Simulation summary

Zr8Co2NiPd (P422) was studied in HSE06 hybrid DFT, where its atomic volume equals 18.6 A^3/atom.

Zr3SnO8 (P-43m) was studied in revTPSS, where its atomic volume equals 11.3 A^3/atom.

CuPN2 (I-42d) (+1.6% axial strain in the [001] direction) was studied in TM, where its atomic volume equals 9.6 A^3/atom.

Within rVV10, PbMgSe2 (R3m) is found to have an atomic volume of 29.9 A^3/atom.

Within HSE06+D3, Sn3ZnO4 (Amm2) is found to have an atomic volume of 17.4 A^3/atom.

MgHg4S4Se (R3m) was studied in BEEF-vdW, where its atomic volume equals 27.7 A^3/atom.

Within WC, CdSe (P42/mnm) is found to have an atomic volume of 30.0 A^3/atom. In experiments on CdSe (P63mc), the volume is 28.05 Å³/atom (diffraction).

InGa3Al3As7 (R3m) was studied in GFN1-xTB (tight binding), where its atomic volume equals 23.2 A^3/atom.

Cd4SSe2Te (P4/mmm) was studied in BEEF-vdW, where its atomic volume equals 25.1 A^3/atom.

Within HSE06+D3(BJ), AgBrCl (P21/m) (-1% axial strain in the [010] direction) is found to have an atomic volume of 24.9 A^3/atom.

Within HSE12s, CuBiS2 (I-42d) is found to have an atomic volume of 24.8 A^3/atom. As measured, CuBiS2 (Pnma) has a volume of 21.81 Å³/atom (diffraction).

Within PET-OMat-S (machine-learned potential), MgRh2In (P4/mmm) is found to have an atomic volume of 16.1 A^3/atom.

PdInSb (Fmmm) was studied in MACE-MPA-0 (machine-learned potential), where its atomic volume equals 21.8 A^3/atom.

Ti2N2O (I4/mmm) was studied in SevenNet-0+D3(BJ) (machine-learned potential), where its atomic volume equals 14.1 A^3/atom.

Within HSE06 hybrid DFT, NaBiZr2O6 (R3) is found to have an atomic volume of 13.6 A^3/atom.

InGaPSb (R3m) was studied in PET-MAD-S 1.6 (machine-learned potential), where its atomic volume equals 27.3 A^3/atom.

WMn2Pt (P4/mmm) (+1.6% axial strain in the [110] direction) was studied in PET-OMat-S (machine-learned potential), where its atomic volume equals 13.8 A^3/atom.

Within DFT (PBEsol), Ba3GaO (Pm-3m) is found to have an atomic volume of 30.6 A^3/atom.

Within vdW-DF2, HgSnS2 (P4/mmm) is found to have an atomic volume of 25.8 A^3/atom.

Within DFT-LDA, CdZn5Se2Te4 (P3m1) is found to have an atomic volume of 26.4 A^3/atom.

NbFe4 (I4/mmm) was studied in PET-OMat-S (machine-learned potential), where its atomic volume equals 12.8 A^3/atom.

CdZn5S6 (R3m) was studied in Stillinger-Weber (force field), where its atomic volume equals 20.6 A^3/atom.

La2PtAl3 (R-3m) (at 0.5 GPa) was studied in r²SCAN+SOC, where its atomic volume equals 21.0 A^3/atom.

ScRhPtSn (I-4m2) was studied in DFT (PBEsol), where its atomic volume equals 16.5 A^3/atom.